First-principles data

LiIrIn2 (Fm-3m) by PBEsol → theoretical density 10.63 g cm⁻³, average nearest-neighbor distance ⟨dNN⟩ 2.791 Å, lattice parameter along the a axis 6.447 Å, mean Ir-site bond distance (CN = 8) 2.791 Å [observed: a = 6.464 Å (diffraction)]
Al3GaN4 (Cm) by r2SCAN → theoretical density 4.029 g cm⁻³, average nearest-neighbor distance ⟨dNN⟩ 1.894 Å, lattice parameter along the a axis 11.44 Å, cell length b 3.125 Å, lattice constant c 5.410 Å, conventional unit cell angle β 118.2 deg